DFT results

tetragonal K₂SeBr₂Cl₄ in I4/m / HSEsol / calculated least direct gap: 3.30 eV / density: 3.01 g/cm³ / energy above competing phases: 2 meV/atom
cubic HfTaReNi in F4̄3m / r2SCAN / calculated band gap: 0.00 eV
rhombohedral calcium ferrate(IV) in R3 / r2SCAN+U / density: 4.04 g/cm³ / energy above competing phases: 99 meV/atom
monoclinic YHfTaO₆ in C2/c / r2SCAN / formation energy: -3.54 eV per atom
tetragonal TiFe in P4mm / r2SCAN / formation energy: -0.15 eV per atom; vs experiment: TiFe (Pm-3m): formation enthalpy -45 kJ/mol, or -0.2332 eV/atom (298 K, solution calorimetry in liquid Al)
tetragonal LuMn₂B₂ in I4/mmm / r2SCAN / density: 8.70 g/cm³ / energy above competing phases: 19 meV/atom / cohesive energy: 5.08 eV/atom / states at Fermi level: 0.40 per eV per atom
Ruddlesden-Popper rubidium tetrachlorocadmate / r2SCAN / formation energy: -1.90 eV per atom
orthorhombic CsLuMnSe₃ in Cmcm / r2SCAN+rVV10 / magnetic moment: 0.00 μB per atom
monoclinic disulphur dinitride in P2₁/c / rev-vdW-DF2 / volume: 16.2 Å³ per atom
cubic Cs₂MnPdF₆ in Fm3̄m / r2SCAN+U / formation energy: -2.59 eV per atom
trigonal KLa₂FeO₄ in P3̄m1 / r2SCAN / density: 4.91 g/cm³ / energy above competing phases: 132 meV/atom / cohesive energy: 5.75 eV/atom
tetragonal EuOs₄B₄ in P4₂/nmc / r2SCAN / magnetic moment: 0.00 μB per atom
CeZn6Al3 in Cmmm / r2SCAN / density: 5.93 g/cm³ / energy above competing phases: 61 meV/atom / cohesive energy: 2.55 eV/atom / states at Fermi level: 0.34 per eV per atom
Na2NiRhO6 in C2/c / r2SCAN+U / calculated band gap: 1.13 eV
cubic Ni₂GaO₄ in Fd3̄m / r2SCAN+U / largest atomic moment: 1.48 μB / magnetisation: 0.50 T / size of the spin polarisation at Fermi level: 100 % / lead of parallel spins over the best other order: 21 meV per magnetic atom
hexagonal gadolinium(III) oxide / the free ion's multiplets / free f ion's effective moment at 300 K: 7.9 μB
rhombohedral K₃La₅As₆ in R3 / HSE06 / calculated least direct gap: 1.00 eV
rhombohedral Zn₂Ga₃F₁₃ in R3̄m / PBE / volume: 23.8 Å³ per atom
tetragonal LiYVO₄ in P4/nmm / r2SCAN+U / volume: 11.5 Å³ per atom
monoclinic Rb₂Ni(PO₄)(OH) in Cc / r2SCAN / density: 3.54 g/cm³ / energy above competing phases: 59 meV/atom / cohesive energy: 4.52 eV/atom
Cs2TiSiS6 in P-1 / r2SCAN+rVV10 / density: 3.04 g/cm³ / energy above competing phases: 62 meV/atom / cohesive energy: 4.20 eV/atom
rutile vanadium(IV) oxide in P4₂/mnm / r2SCAN+U+rVV10 / volume: 9.8 Å³ per atom; vs experiment: volume 9.77 Å³/atom (diffraction)
Co5H3 in C2/m / r2SCAN / formation energy: 0.11 eV per atom
rhombohedral Na₃Cr₂O₄F in R3m / PBE / density: 3.95 g/cm³ / energy above competing phases: 27 meV/atom / cohesive energy: 4.55 eV/atom
tetragonal CuFeF₄ in I4/mcm / r2SCAN / density: 5.05 g/cm³ / energy above competing phases: 119 meV/atom / cohesive energy: 4.10 eV/atom / states at Fermi level: 0.90 per eV per atom
Mn2NiAuAs2 in P-4m2 / r2SCAN / density: 8.30 g/cm³ / cohesive energy: 3.67 eV/atom / states at Fermi level: 0.173 per eV per atom
monoclinic LiGa₂Br₆Cl in P2₁ / r2SCAN+rVV10 / density: 3.30 g/cm³ / energy above competing phases: 42 meV/atom / cohesive energy: 2.91 eV/atom
tetragonal LaCu₄Ga₂ in I4/mmm / r2SCAN / volume: 15.6 Å³ per atom
Rb2PtO2 in Immm / HSE06 / calculated band gap: 3.19 eV
B19′ TiPd / PBEsol / magnetic moment: 0.00 μB per atom
cubic Sr₂RuVO₆ in Fm3̄m / r2SCAN / magnetic moment: 0.10 μB per atom
monoclinic PBr₂Cl₁₁ in C2 / r2SCAN+D3 / calculated band gap: 2.48 eV